Simulation summary

HISS predicts that SrAgO2 (P4/mmm) has a DOS within ~0.2 eV of EF of 0.122 states/eV per atom, a polycrystalline shear modulus in the Voigt-Reuss-Hill approximation of 55.26 GPa, an isotropic Young's modulus in the Voigt–Reuss–Hill (VRH) scheme of 142.1 GPa, an elastic stiffness constant C11 of 286.7 GPa, an elastic stiffness constant C12 of 125.6 GPa and an elastic stiffness constant C13 of 27.43 GPa.
HISS predicts that phi-AgIn2 (I4/mcm) ((110) biaxial strain, ε = -4.5%) (remark: doubtful) has an energy relative to the unstrained structure of 23.50 meV per atom.
DFT (LDA) predicts that Pb3SnSTe3 (R3m) (remark: without LO-TO splitting) has a highest optical phonon frequency at Γ of 186 cm-1.
LDA+SOC gives MnFeAl3 (Cmcm) a net spin moment of 0.29 μ_B/atom.
DFT (r2SCAN) gives half-Heusler HfPtGe (external pressure of 15 GPa) a calculated band gap of 1.45 eV.
DFT (r2SCAN) predicts that Ca2ZrFeO6 (Fm-3m) (on the lattice of Ba2ZrFeO6) has a calculated band gap of 0.00 eV.
vdW-DF-C09 gives Si2Se (Cmcm) (external pressure of 2 GPa) an atomic volume of 21.8 A^3/atom.
vdW-DF3-opt2 gives Ga2SSe2 (I41md) (remark: doubtful: it includes the strain energy of another functional's geometry) a formation energy per atom of -0.59 eV/atom.
DFT (PBEsol) predicts that Hf3NbPdIn (Pm) has a calculated band gap of 0.00 eV.
hybrid DFT (HSE06) predicts that ScRh3 (Pm-3m) has an atomic volume of 14.6 A^3/atom. As measured, ScRh3 (Pm-3m) has a volume of 14.93 Å³/atom (diffraction).
DFT (PBEsol) gives Mg3Y3PdSi2 (P-62m) (remark: doubtful: the average over energy may be far from the value at the Fermi level itself, and can even change the other way) a DOS within ~0.2 eV of EF of 0.415 states/eV per atom.
DFT (PBEsol) predicts that Zr2AuCu (Pmm2) has a bulk modulus B0 of 125 GPa.
r2SCAN+D3(BJ)-ATM predicts that Mg3Zn4O7 (R3m) (+3% biaxial strain in the (0001) plane, other dimensions held) has a calculated band gap of 1.67 eV.
OFR2 predicts that Ag2Sb (Fm-3m) has an atomic volume of 22.6 A^3/atom.
DFT (PBEsol) gives TiNb2 (Fd-3m) (constrained to the TiW2 lattice) a calculated band gap of 0.00 eV.
DFT (PBEsol) predicts that GaAlP2 (R3m) has a lowest q = 0 optical phonon frequency ν_opt (minus sign if imaginary) of 89.78 cm-1.